Calculated properties

Calculations on Cs3MnS4 (space group C2/c, No. 15) with r2SCAN+rVV10 yield a volume of 34 Å^3/atom.

Calculations on Li2SiS3 (space group Cc, No. 9) with DFT-r2SCAN yield a volume of 19 Å^3/atom.

With DFT-r2SCAN, we obtain for YScFe4 (space group F-43m, No. 216) a volume of 16 Å^3/atom.

Experiment gives Na3PS4 (P-421c) a volume of 21.44 Å³/atom (300 K, diffraction). With r2SCAN+rVV10, we obtain for tetragonal Na3PS4 (space group P-421c, No. 114) a volume of 21 Å^3/atom.

With r2SCAN+rVV10, we obtain for Ba2TeS3 (space group Pmc21) a volume of 30 Å^3/atom.

In the lab, RbFeCl4 (Pnma) shows a volume of 31.08 Å³/atom (293 K, diffraction). With r2SCAN+U+rVV10, we obtain for RbFeCl4 (space group Cc) a volume of 31 Å^3/atom.

Calculations on Ta4Pt5Si4 (space group I4/m, No. 87) with DFT-PBE yield a volume of 15 Å^3/atom.

With DFT-HSE06, we obtain for AgZn2InS4 (space group Pmn21, No. 31) a volume of 22 Å^3/atom.